When the neutral zinc vacancy (site 4 of 4) in magnesium zinc oxide MgZn2O3 (space group P3m1) (36-atom cell, chemical potentials of the pure elements) is calculated with SevenNet-l3i5 (machine-learned potential), the defect formation energy is 5.12 eV.

When a (001) slab of hafnium oxide HfO2 (with a thickness of about 8 Å) is calculated with HSE06, the computed Eg is 5.78 eV.

We ran PET-OMat-S (machine-learned potential) on the cobalt molybdenum silicide Co6MoSi6 (space group P6/mmm) and found that its elastic stiffness constant C44 is 133.1 GPa.

When SnPtS3Se (space group Pm) is calculated with PBE+D3(BJ), the volume is 20.8 Å^3/atom.

When the (0001) facet of Co3Ru intermetallic (space group P63/mmc) (film thickness 4.0 Å) is calculated with PBEsol (remark: doubtful), the N(E) within ~0.2 eV of EF is 1.362 states/eV per atom.

We ran PET-OMAD-S (machine-learned potential) on Al substituting for Si (site 2 of 2) in MoSiC2 (space group P3m1) (1 in 8) and found that its substitution energy is 0.75 eV.

When an ordered WSi1.5Ge0.5(0 1 0) slab (space group Amm2) (film thickness 6.9 Å) is calculated with optB86b-vdW, the computed Eg is 0.00 eV.

When a neutral C vacancy in CSi7 (space group Amm2) (32-atom cell, C-rich) is calculated with PBE, the defect formation energy is 0.99 eV.

We ran PBE on a rock-salt TiN(0 0 1) slab (film thickness 6.4 Å) and found that its E_surf is 1.24 J m-2.

When SnGeSi (space group Imm2) is calculated with PBEsol, the lattice parameter a is 4.110 Å, the unit-cell parameter b is 12.49 Å, the lattice parameter c is 5.887 Å, the D_calc is 4.824 g/cm3, the ⟨dNN⟩ is 2.474 Å and the minimum interatomic distance excluding H atoms is 2.404 Å.

We ran PBEsol on the (1 0 0) facet of SrAl4 intermetallic (space group I4/mmm) (film thickness 4.4 Å) and found that its workfunction is 3.78 eV. Measurements on SrAl4 (body-centred tetragonal, I4/mmm) find a work function of 3.05 eV (film, (001) face, UPS secondary electron cutoff).

When the neutral selenium vacancy in Na2SeO4 (space group Fddd) (28-atom cell, chemical potentials of the pure elements) is calculated with PBEsol (remark: doubtful: it includes the strain energy of another functional's geometry), the defect formation energy is 10.93 eV.